Q: What does PBE+U give for spinel zinc chromite (remark: the highest of several)?
A: The zone-center LO phonon frequency is 665 cm⁻¹.

In the lab, GeP (C2/m) shows a band gap of 0.9 eV.
Q: What does G₀W₀@r²SCAN give for monoclinic germanium phosphide (structure from r2SCAN with the rVV10 vdW correction)?
A: The calculated Eg (direct) is 1.44 eV.

Experimentally, Ta (Im-3m) has a shear modulus of 69.2 GPa (bcc), a Young's modulus of 186 GPa (wire), a Poisson's ratio of 0.342 (fiber), a C11 of 264 GPa (bcc, single crystal) and a C12 of 156 GPa (single crystal, 298 K).
Q: What does SCAN give for Ta [Im-3m]?
A: The polycrystalline shear modulus G is 54.7 GPa, the isotropic Young's modulus is 151 GPa, the aggregate Poisson's ratio is 0.379, the elastic stiffness c11 is 285 GPa, the elastic stiffness c12 is 169 GPa and the elastic stiffness c13 is 169 GPa.

As measured, SmS (Fm-3m) has a volume of 23.15 Å³/atom (diffraction).
Q: What does BLYP give for rock-salt SmS [Fm-3m] (4f electrons in the valence)?
A: The atomic volume is 26.4 A^3/atom.